Calculated properties

## Pb2SnS2Te (P3m1)
r2SCAN results
lattice constant a: 4.320 Å
c: 10.55 Å
crystal density: 7.060 g cm⁻³
mean nearest-neighbour (NN) spacing: 3.004 Å

## Ag3Cu2NiIn2 (R3m), at 10 GPa
r2SCAN results
lattice constant a: 4.371 Å
c: 21.55 Å
crystal density: 10.32 g cm⁻³
mean nearest-neighbour (NN) spacing: 2.571 Å
shortest Ag–neighbor distance in the first coordination shell: 2.630 Å
largest Ag–ligand distance in the first coordination shell: 3.159 Å

## trigonal V-Os compound V$_2$Os (P$\bar{3}$m1)
r2SCAN results
lattice constant a: 4.160 Å
c: 2.684 Å
crystal density: 12.06 g cm⁻³
mean nearest-neighbour (NN) spacing: 2.558 Å

## monoclinic lead mercury selenide PbHgSe$_2$ (C2/m)
r2SCAN results
lattice constant a: 13.95 Å
unit cell dimension b: 4.208 Å
c: 7.295 Å
crystal density: 8.867 g cm⁻³
mean nearest-neighbour (NN) spacing: 2.930 Å
angle between the a and c axes of the conventional cell: 98.43 °

## tetragonal Ta-Nb compound TaNb$_6$ (I4/mmm)
r2SCAN results
lattice constant a: 3.303 Å
c: 23.14 Å
crystal density: 9.716 g cm⁻³
mean nearest-neighbour (NN) spacing: 2.858 Å

## Nb4Mn4Ni4Al3Ga (P-43m)
PBEsol results
lattice constant a: 5.920 Å
crystal density: 7.818 g cm⁻³
mean nearest-neighbour (NN) spacing: 2.561 Å

## 1T-HfS2 (P-3m1), -2% uniaxial strain along [0001]
HSE06+D3 results
lattice constant a: 3.618 Å
c: 5.902 Å
crystal density: 6.021 g cm⁻³
mean nearest-neighbour (NN) spacing: 2.531 Å
shortest S–neighbor distance in the first coordination shell: 2.531 Å
largest S–ligand distance in the first coordination shell: 2.531 Å
lab value: unstrained HfS2 (P-3m1): a = 3.629 Å (single crystal, 290 K, single-crystal X-ray diffraction); unstrained HfS2 (hexagonal, P-3m1): density 6.03 g/cm³ (theoretical density)

## rhombohedral MgCd$_3$S$_2$Se$_2$ (R3m)
PBEsol results
lattice constant a: 4.184 Å
c: 41.04 Å
crystal density: 4.673 g cm⁻³
mean nearest-neighbour (NN) spacing: 2.547 Å